Calculated properties

BiScV2O8 (space group I-4m2) was studied in r2SCAN+rVV10, where its average volume per atom equals 12.9 A^3/atom. Lu2MnO2I4 (space group P-4m2) was studied in r2SCAN+rVV10, where its average volume per atom equals 26.9 A^3/atom. Within r2SCAN+U, VNbCrO6 (space group Pna2_1, orthorhombic) is found to have an average volume per atom of 10.4 A^3/atom. lithium beryllium phosphate (LiBePO4) (space group I-4, tetragonal) was studied in an optimally tuned hybrid (PBE-based), where its calculated difference between the minimum direct gap and the fundamental gap with the optimally tuned hybrid functional equals 0.54 eV, its tuned short-range Hartree–Fock exchange fraction equals 37.5 % and its second central moment of the Wannier function used in the tuning procedure equals 1.67 Å². Within r2SCAN, RbLiS (space group P4/nmm) is found to have a theoretical density of 2.92 g/cm3, an energy above the lowest-energy combination of other phases of -29 meV per atom and a cohesion energy of 3.15 eV per atom. Lu2MgO4 (space group Pbam) was studied in HSE06, where its calculated VBM–CBM gap equals 4.47 eV. Fe3MnAs4 (space group P2_1/m, monoclinic) was studied in r2SCAN, where its ΔEf equals -0.15 eV per atom. Li4Ni3GaGe2 (space group R3m) (compare: mixture) was studied in PBEsol, where its PBEsol band gap equals 0.00 eV. CoLiSiO4 (space group Imma, orthorhombic) was studied in r2SCAN, where its average volume per atom equals 8.6 A^3/atom. Ni2CoTa (space group Amm2, orthorhombic) was studied in r2SCAN, where its magnetic moment equals 0.00 μB/atom. Within HSE06, pyrite-type SnO2 (space group Pa-3) is found to have an average volume per atom of 11.0 A^3/atom. When SnO2 (P42/mnm) is measured, the volume is 11.92 Å³/atom (diffraction). Within r2SCAN, CsAuO2 (space group Cmcm) is found to have a theoretical density of 6.12 g/cm3, an energy above the lowest-energy combination of other phases of 25 meV per atom and a cohesion energy of 3.29 eV per atom. Within r2SCAN, chalcopyrite lithium aluminum ditelluride is found to have a calculated Eg^dir of 2.78 eV. kesterite ZnCu2GeTe4 (temperature: 300) was studied in a constant relaxation time in r2SCAN with spin-orbit coupling, where its undoped Seebeck coefficient at 300 K equals -37 μV K⁻¹. Zn2YbAs2 (space group P-3m1, trigonal) was studied in r2SCAN, where its shear modulus μ equals 39 GPa and its Young's modulus E equals 98 GPa. Within HSE06, lead hafnium oxide (PbHfO3) (space group R3m, rhombohedral) is found to have a calculated VBM–CBM gap of 4.10 eV. When PbHfO3 (perovskite, Pbam) is measured, the band gap is 3.4 eV (optical measurement).